Simulation summary

ErCu2In (space group Fm-3m) by r2SCAN → V/N 17.4 Å^3/atom [measured: volume 17.58 Å³/atom (diffraction)]
HoNiGe (space group Pnma) by r2SCAN (remark: 4f moments left out) → net magnetization 0.00 μB/atom
Ir2 Lu4 S2 Tm3 (space group Imm2) by PBE (remark: 4f moments left out) → net magnetization 0.00 μB/atom
In4PbBi5 (space group R3m) by r2SCAN → ΔE$_{f}$ -0.04 eV atom⁻¹
N1 Se1 U1 (space group P4/nmm) by PBE → max. atomic moment 0.92 μ_B, spontaneous magnetization 0.23 T, magnitude of the spin polarisation of the Fermi-level density of states 99 %, magnetic energy difference ΔE = E$_{other}$ − E$_{FM}$ (lowest-energy other order) 7 meV per magnetic atom
ScRh6Si4 (space group P-6m2) by r2SCAN → ΔE$_{f}$ -1.00 eV atom⁻¹
Hg2WO4 (space group C2/c) by r2SCAN+rVV10 → computed band gap E$_{g}$ 2.01 eV
Ca1 P2 Zn2 (space group P$\bar{3}$m1) by PBE → ρ$_{calc}$ 4.00 g/cm3, E$_{compound}$ − E$_{competing}$ phases -114 meV atom⁻¹, crystal binding energy relative to isolated atoms 2.94 eV atom⁻¹
F6 O3 Ra5 (space group Cm) by r2SCAN+rVV10 → net magnetization 0.00 μB/atom
F6 K2 Na1 Y1 (space group Fm$\bar{3}$m) by PBE → net magnetization 0.00 μB/atom
calcite-type vanadium(III) borate (space group R$\bar{3}$c) by r2SCAN+rVV10 → max. atomic moment 1.59 μ_B, spontaneous magnetization 0.53 T [measured: saturation moment per atom 0.362 μB (single crystal, static magnetisation)]
C2 Fe1 O6 Rb1 (space group R$\bar{3}$) by r2SCAN → V/N 13.0 Å^3/atom
B2 uranium monobismuthide by PBE → max. atomic moment 2.60 μ_B, spontaneous magnetization 0.62 T, magnitude of the spin polarisation of the Fermi-level density of states 86 %, magnetic energy difference ΔE = E$_{other}$ − E$_{FM}$ (lowest-energy other order) 81 meV per magnetic atom [measured: UBi (Fm-3m): ordered moment 3 μB (for U)]
Heusler V$_{3}$Al, double counting: following, kelvin: 600 by PBEsol+DMFT at 600 K, paramagnetic → gap in the paramagnetic DMFT spectral function 0.0 eV, DMFT mass enhancement 1.5, linear specific-heat coefficient γ (DMFT, per f.u.) 10.5 mJ/(mol K²), largest long-lived local moment along one axis in paramagnetic DMFT 0.5 μ_B, maximum root-mean-square z component of the instantaneous local moment in DMFT 2.06 μ_B [measured: V3Al (A15, Pm-3n): band gap 0 eV (a metal, no gap)]
K2 Ni1 O3 (space group Cmcm) by r2SCAN+rVV10 → computed band gap E$_{g}$ 0.49 eV
Cs4 I5 Rb1 (space group I4/m) by r2SCAN → V/N 57.4 Å^3/atom
full-Heusler Rh2MnSb (space group Fm-3m) by r2SCAN → ρ$_{calc}$ 10.25 g/cm3, E$_{compound}$ − E$_{competing}$ phases 61 meV atom⁻¹, crystal binding energy relative to isolated atoms 4.63 eV atom⁻¹, N(E$_{F}$) 0.61 per eV per atom
Mn(OH)F2 (space group Imm2) by r2SCAN+U+rVV10 → V/N 9.9 Å^3/atom
Lu2 Mg1 Se4 (space group P4$_{1}$22) by r2SCAN+rVV10 → shear elastic modulus 33.7 GPa, E 83.3 GPa
LuRhSn (space group P-62m) by r2SCAN → shear elastic modulus 47 GPa, E 124 GPa
Ba1 Li4 Na1 (space group P6$_{3}$mc) by r2SCAN → V/N 31.4 Å^3/atom
LiBeSbF6 (space group P21) by r2SCAN → V/N 13.0 Å^3/atom
Cd3 Cs1 S5 Sc1 (space group R3m) by PBEsol, fully quasi-harmonic → PBEsol orientation-averaged coefficient of linear thermal expansion α at 300 K in the full quasiharmonic approximation 10.1 ×10⁻⁶ K⁻¹
Nb3Mo3Os2 (space group R32) by r2SCAN → net magnetization 0.00 μB/atom